Computed values

Crystal	Space group	Case	Theory	Remark	Result	observed
SnGeSi	P-3m1	sheared by +3.6% between the [11-20] and [1-100] axes	GGA-PBEsol	-	softest optical mode frequency at q = 0 (negative if unstable) 38.69 cm⁻¹	-
MoRh2Cu	I4/mmm	-	PBEsol+DMFT	-	calculated band gap 0.00 eV	-
Mg2La2Cu2Si3Ge	C2	-	PET-MAD-S 1.6 (machine-learned potential)	-	B0 75 GPa	-
TaMo4	I4/mmm	-	HSE06	-	DOS within ~0.4 eV of EF 0.354 states/eV per atom	-
LuZrPSe	R3m	cell parameters taken from ScZrPSe	r²SCAN	-	average nearest-neighbor distance 2.630 Å; average nearest-neighbor distance at the 6-coordinate Lu site 2.747 Å	-
ordered Cd0.25Zn0.75S0.75Se0.25	R3m	-	SevenNet-0 (machine-learned potential)	-	B0 62 GPa	-
HfSi2GeO8	Cmm2	-	DD-r2SCANH	-	calculated direct band gap 5.941 eV	-
Li2PbBr4	C2/m	-	DD-RSH-CAM+SOC	-	calculated direct band gap 4.897 eV	-
SbGa3Se4Te2	Cm	-	HSE06	-	softest optical mode frequency at q = 0 (negative if unstable) 33.19 cm⁻¹	-
Cu3Co	Pmmm	-	rVV10	-	net magnetic moment μ 0.37 μB per atom	-
NO2	P-1	8 GPa	LDA	-	cell volume per atom 9.1 A^3/atom	NO2 (P21/c) at ambient pressure: volume = 13.54 Å³/atom (228 K, diffraction)
YAlO3	R-3	-	PET-OMat-S (machine-learned potential)	-	cell volume per atom 11.5 A^3/atom	YAlO3 (P63/mmc): volume = 12.34 Å³/atom (diffraction)
SC16 GaAs	Pa-3	-	GFN1-xTB (tight binding)	without LO-TO splitting	highest optical phonon frequency at Γ 230 cm⁻¹	GaAs (F-43m): highest zone-centre phonon = 269.1 cm⁻¹ (polycrystal, 295 K, micro-Raman)
InGaAl4P6	P3m1	-	GGA-PBEsol	-	softest optical mode frequency at q = 0 (negative if unstable) 45.24 cm⁻¹; average electronic part of the relative permittivity 9.079; long-wavelength index of refraction (isotropic average) 3.013	-
CsI2	C2/m	-	LDA	without LO-TO splitting	highest optical phonon frequency at Γ 165 cm⁻¹	-
CaTc2O8	P-3m1	-	DD-RSH-CAM	-	calculated band gap 6.65 eV	-
Na2SrGeCl6	R3	on the lattice of Ag2SrGeCl6	r²SCAN	-	softest optical mode frequency at q = 0 (negative if unstable) 71.59 cm⁻¹; average electronic part of the relative permittivity 3.036; long-wavelength index of refraction (isotropic average) 1.742; linear birefringence (e-ray index minus o-ray index) -0.003	-
Hf3Ru3BP2	P-62m	-	PET-OMat-S (machine-learned potential)	-	elastic tensor component C44 117.3 GPa; Hill-averaged Poisson ratio 0.291; polycrystalline longitudinal elastic wave velocity vl 5.386 km s⁻¹; S-wave velocity of the polycrystalline material 2.923 km s⁻¹; Debye temperature (elastic) 399.1 K	-
Ca2SnSe3	P-3m1	-	MACE-MPA-0 (machine-learned potential)	-	elastic tensor component C44 35.92 GPa; Hill-averaged Poisson ratio 0.253; polycrystalline longitudinal elastic wave velocity vl 4.399 km s⁻¹; S-wave velocity of the polycrystalline material 2.530 km s⁻¹; Debye temperature (elastic) 277.5 K	-
Cu3YAl2O6	C2/m	-	optPBE-vdW	-	cell volume per atom 11.9 A^3/atom	-
PtTeO4	I-4	-	PET-MAD-S 1.6 (machine-learned potential)	-	B0 34 GPa	-
In4AlN5	Imm2	-1.2% uniaxial strain along [010]	HSE06	-	calculated direct band gap 1.122 eV; ΔE vs. the undeformed cell 1.256 meV atom⁻¹; uniaxial stress σ (positive in tension) -2.352 GPa	-
Cs2TlCl5	I4mm	-	r2SCAN+D4	-	calculated band gap 2.60 eV	-
1T-SiTe2	-	-	LDA	doubtful	DOS within ~0.2 eV of EF 0.466 states/eV per atom	-
IrPd3Al4	P4/mmm	-	MACE-MPA-0 (machine-learned potential)	-	softest optical mode frequency at q = 0 (negative if unstable) 63.60 cm⁻¹	-
ordered Ba0.5Sr0.5CuZn	P-3m1	-	r²SCAN	-	ρab (phonon-limited, 300 K) 15.20 μΩ·cm; phonon-limited electrical resistivity ρc at 300 K 41.67 μΩ·cm; electron-phonon coupling constant λ 0.321; electron MFP at 300 K 9.839 nm	-
TaZr3CN3	P4mm	-	PET-OMat-S (machine-learned potential)	-	formation energy from the elements -1.41 eV atom⁻¹	-
TiAl3N4	Pm-3m	-	r²SCAN	-	calculated band gap 0.00 eV	-
HfSnO4	Cmmm	-	PBEsol on HSE06 bands with spin–orbit coupling	-	directionally averaged electron mobility at 300 K 187.0 cm2/V·s	-
Pd2NiGa	P4/mmm	-	HSE06	-	calculated band gap 0.00 eV	-
ZrTe	P-6m2	-	mBEEF	-	cell volume per atom 23.6 A^3/atom	volume = 23.68 Å³/atom (diffraction)
Ir5In	P-62m	-	r²SCAN	-	cell volume per atom 15.2 A^3/atom	-